Calculated properties

1. Ge in P4₃2₁2: DFT (r2SCAN) calculated bandgap energy 0.7 eV
2. SnSi₂ in I4/mmm, -2.25% biaxial strain in the (110) plane: DFT (r2SCAN) calculated bandgap energy 0.0 eV
3. Cs₂HgF₄ in I4/mmm: DFT (PBEsol) calculated bandgap energy 2.1 eV
4. Sr₂CuO₂Br₂ in I4/mmm, +2.4% biaxial strain in the (100) plane: PBE+D4 calculated bandgap energy 0.0 eV
5. ZnSnO2 in P4mm: B3LYP calculated bandgap energy 2.9 eV
6. TaW₅Mo₂ in Pm, +2% biaxial strain in the (010) plane: DFT (r2SCAN) calculated bandgap energy 0.0 eV
7. Be2Ir4GaAl in R-3m: DFT (LDA) calculated bandgap energy 0.0 eV
8. Hf2ZrTiO8 in Cm, at 8 GPa: hybrid DFT (HSE06) calculated bandgap energy 4.5 eV
9. Si3CGe2 in Cm, +2% biaxial strain in the (010) plane: DFT (LDA) calculated bandgap energy 0.0 eV
10. Al₆P₃As₂Sb in P3m1, on the lattice of Ga6P3As2Sb: PBE0 calculated bandgap energy 1.8 eV
11. Ga8P5As3 in Pm, +1% biaxial strain in the (100) plane: revPBE calculated bandgap energy 0.7 eV
12. Hf₃Ni₂Si₃ in Cmcm, +2.4% biaxial strain in the (100) plane: DFT (PBEsol) calculated bandgap energy 0.0 eV
13. In₂Ga₂N₃As in P3m1, at 1 GPa: optB88-vdW calculated bandgap energy 0.0 eV
14. Ga2O3 in R-3, +2.4% uniaxial strain along [0001]: PBE0@PBE calculated bandgap energy 5.0 eV [experimental value: unstrained Ga2O3 (C2/m): band gap = 4.9 eV (direct)]
15. Li3N in P6/mmm, -1% uniaxial strain along [0001]: DFT (LDA) calculated bandgap energy 1.1 eV [experimental value: unstrained Li3N (hexagonal alpha-Li3N, P6/mmm): band gap = 2.18 eV (single crystal, optical measurement)]
16. In₃GaSe₂S₂ in P3m1: PBEsol+D3(BJ) calculated bandgap energy 0.5 eV
17. CoAgAl2 in P4/mmm, spins alternating (001) planes: DFT (LDA) calculated bandgap energy 0.0 eV
18. CSi₉ in Cm, -3.6% uniaxial strain along [001], other dimensions held: PW91 calculated bandgap energy 0.0 eV
19. WCo₂Al in Fm3̄m, spins alternating (001) planes: DFT (LDA) calculated bandgap energy 0.0 eV
20. ScPb₂SbO₆ in P4/mmm, -3% uniaxial strain along [110], other dimensions held: optB88-vdW calculated bandgap energy 2.2 eV
21. wurtzite MgO in P63mc, +2% biaxial strain in the (10-10) plane, other dimensions held: HSE06@PBE calculated bandgap energy 4.8 eV [experimental value: unstrained MgO (magnesia, Fm-3m): band gap = 7.8 eV]
22. PbBe3O4 in P-62c, on the lattice of BaBe3O4: DFT (r2SCAN) calculated bandgap energy 3.7 eV
23. NaCl-type RbI, at 4.5 GPa: GW (G₀W₀@PBE) calculated bandgap energy 6.3 eV [experimental value: RbI (rocksalt, Fm-3m) at ambient pressure: band gap = 6.1 eV]
24. omega-phase Zr: PW91 calculated bandgap energy 0.0 eV [experimental value: band gap = 0 eV (ω, a metal, no gap)]
25. Ag₂AlGaS₄ in I4̄: DFT (r2SCAN) calculated bandgap energy 2.0 eV
26. NaPSeTe in P3m1, at 3 GPa: DFT (PBEsol) (remark: doubtful: the gap is so narrow that the bands may be crossed or inverted) calculated bandgap energy 0.0 eV
27. NbRe₂ in I4/mmm: DFT (LDA) calculated bandgap energy 0.0 eV
28. PbAl₂ZrO₆ in R32: hybrid DFT (HSE06) calculated bandgap energy 3.3 eV
29. ordered GaSe₀.₂₅S₀.₇₅ in Pm: DFT (PBEsol) calculated bandgap energy 1.7 eV
30. RhCuAl₂ in Fm3̄m, +2.25% shear strain between [001] and [110]: AM05 calculated bandgap energy 0.0 eV
31. SnZrS₂Se₂ in P3̄m1: DFT (LDA) calculated bandgap energy 0.0 eV
32. LiNbS₃ in R3̄: HSE06@PBE calculated bandgap energy 1.9 eV